Sr₃InRhO₆ (R3̄c, No. 167), tin at the rhodium position (Sn_{Rh}), 1/4 substitution / r²SCAN / a-axis lattice constant: 9.713 Å / c-axis lattice parameter: 11.50 Å / ⟨d⟩ from the doped site to its 6 NNs: 2.078 Å / lattice volume change on a per-atom basis: 2.346 %
delafossite LaCuO₂, titanium at the copper position (Ti_{Cu}), 1/8 substitution / r²SCAN / a-axis lattice constant: 3.855 Å / c-axis lattice parameter: 17.01 Å / ⟨d⟩ from the doped site to its 2 NNs: 1.895 Å / lattice volume change on a per-atom basis: 0.825 %
Mg6Ga5N (R-3c), Al substituting for Ga (10-fold site), 1 in 10 / r²SCAN / a-axis lattice constant: 6.584 Å / c-axis lattice parameter: 34.74 Å / ⟨d⟩ from the doped site to its 10 NNs: 2.823 Å / lattice volume change on a per-atom basis: 0.674 %
SrPdAs (P6₃/mmc, No. 194) / r²SCAN / a-axis lattice constant: 4.280 Å / c-axis lattice parameter: 8.976 Å [experiment: a = 4.242, c = 9.01 Å (295 K, powder XRD)]
La₃SO₃ (R3̄, No. 148), arsenic at the sulfur position (As_{S}), 1/4 substitution / r²SCAN / a-axis lattice constant: 7.026 Å / c-axis lattice parameter: 21.02 Å / ⟨d⟩ from the doped site to its 6 NNs: 3.062 Å / lattice volume change on a per-atom basis: 1.362 %
VPt₃S₂Se₆, phosphorus at the sulfur position (P_{S}) (next to 3 Pt) in a sheet, 1/6 substitution / r²SCAN / a-axis lattice constant: 3.625 Å / unit-cell parameter b: 12.28 Å / distance between the outermost atomic planes: 3.146 Å / ⟨d⟩ from the doped site to its 3 NNs: 2.335 Å / change in the in-plane area per atom: 0.534 %
KHgSe (C2/m, No. 12) / r²SCAN / a-axis lattice constant: 11.37 Å / unit-cell parameter b: 4.472 Å / c-axis lattice parameter: 7.454 Å / calculated density: 5.681 g cm⁻³ / mean nearest-neighbour distance: 2.943 Å / conventional unit cell angle β: 100.5 °
V₂SiN₂S₂ (P6̄m2, No. 187) / r²SCAN / a-axis lattice constant: 3.007 Å / c-axis lattice parameter: 10.31 Å
scheelite-type ScVO4 (I41/a), Ti substituting for V, 1 in 8 / r²SCAN / a-axis lattice constant: 4.868 Å / c-axis lattice parameter: 10.59 Å / ⟨d⟩ from the doped site to its 4 NNs: 1.836 Å / lattice volume change on a per-atom basis: 0.418 %
Fe₄Al₃B₂ (P4/mmm, No. 123), zinc at the aluminum position (Zn_{Al}) (next to 2 Al, 4 B and 8 Fe), 1/12 substitution / r²SCAN / a-axis lattice constant: 8.011 Å / c-axis lattice parameter: 2.770 Å / ⟨d⟩ from the doped site to its 14 NNs: 2.448 Å / lattice volume change on a per-atom basis: -0.030 %
alpha-Zn₃P₂ / r²SCAN / a-axis lattice constant: 8.036 Å / c-axis lattice parameter: 11.32 Å [experiment: a = 8.1, c = 11.45 Å (tetragonal)]
Ti₂AlC MAX phase / GGA-PBEsol / a-axis lattice constant: 3.037 Å / c-axis lattice parameter: 13.64 Å [experiment: a = 3.04 Å (Cr2AlC type)]
MgInGaO₄ (Imma, No. 74), zinc at the indium position (Zn_{In}), 1/4 substitution / r²SCAN / a-axis lattice constant: 6.017 Å / unit-cell parameter b: 6.090 Å / c-axis lattice parameter: 8.478 Å / ⟨d⟩ from the doped site to its 6 NNs: 2.077 Å / lattice volume change on a per-atom basis: -2.039 %
GeSi₅ (Pmn2₁, No. 31) / HSE / a-axis lattice constant: 3.874 Å / unit-cell parameter b: 11.62 Å / c-axis lattice parameter: 5.474 Å / calculated density: 2.873 g cm⁻³ / mean nearest-neighbour distance: 2.360 Å / closest contact distance among atoms other than hydrogen: 2.350 Å
NbRh2Al3 (P4/mmm), Sn substituting for Al (8-fold site), 1 in 12 / r²SCAN / a-axis lattice constant: 2.970 Å / c-axis lattice parameter: 9.985 Å / ⟨d⟩ from the doped site to its 8 NNs: 2.644 Å / lattice volume change on a per-atom basis: 2.288 %
Pd7Ag5 (Pmm2), Li substituting for Pd (site 1 of 5), 1 in 21 / r²SCAN / a-axis lattice constant: 2.806 Å / unit-cell parameter b: 8.402 Å / c-axis lattice parameter: 8.017 Å / ⟨d⟩ from the doped site to its 12 NNs: 2.810 Å / lattice volume change on a per-atom basis: -0.201 %
YbCuSb₂, (100) thin film, slab thickness of about 13 Å / GGA-PBEsol / a-axis lattice constant: 4.296 Å / unit-cell parameter b: 9.415 Å / mean nearest-neighbour distance: 2.762 Å / distance between the outermost atomic planes: 11.19 Å
ZrSn₂S₃Se₃ (P3m1, No. 156), chlorine at the sulfur position (Cl_{S}) (site 3 of 3), 1/12 substitution / r2SCAN+D3(BJ) / a-axis lattice constant: 3.755 Å / c-axis lattice parameter: 18.25 Å / ⟨d⟩ from the doped site to its 3 NNs: 2.776 Å / lattice volume change on a per-atom basis: 0.668 %
ordered In₀.₆Ga₀.₄Te (C2/m, No. 12), mercury at the gallium position (Hg_{Ga}), 1/6 substitution / GGA-PBEsol / a-axis lattice constant: 7.394 Å / unit-cell parameter b: 4.267 Å / c-axis lattice parameter: 17.57 Å / ⟨d⟩ from the doped site to its 6 NNs: 3.025 Å / lattice volume change on a per-atom basis: 0.644 %
Sr₂Ag₄BiSb₃ (C222, No. 21), silicon at the antimony position (Si_{Sb}) (4-fold site), 1/9 substitution / r²SCAN / a-axis lattice constant: 6.566 Å / unit-cell parameter b: 6.621 Å / c-axis lattice parameter: 12.07 Å / ⟨d⟩ from the doped site to its 4 NNs: 2.600 Å / lattice volume change on a per-atom basis: -1.869 %
CaPS₃, selenium at the phosphorus position (Se_{P}) in a sheet, 1/6 substitution / HSE / a-axis lattice constant: 6.621 Å / distance between the outermost atomic planes: 3.402 Å / change in the in-plane area per atom: 1.868 %
RuCo₃ (P3̄m1, No. 164) / r²SCAN / a-axis lattice constant: 2.575 Å / c-axis lattice parameter: 16.15 Å / calculated density: 9.947 g cm⁻³ / mean nearest-neighbour distance: 2.473 Å / min. internuclear distance: 2.438 Å
Hf6Zr2Mn (P-62m), Ti substituting for Zr, 1 in 6 / r²SCAN / a-axis lattice constant: 8.211 Å / c-axis lattice parameter: 3.240 Å / ⟨d⟩ from the doped site to its 11 NNs: 3.066 Å / lattice volume change on a per-atom basis: -1.196 %
9R-BaRuO₃, rubidium at the barium position (Rb_{Ba}) (site 1 of 2), with 11.1% rubidium / r²SCAN / a-axis lattice constant: 5.755 Å / c-axis lattice parameter: 21.56 Å / ⟨d⟩ from the doped site to its 12 NNs: 2.940 Å / lattice volume change on a per-atom basis: 0.139 %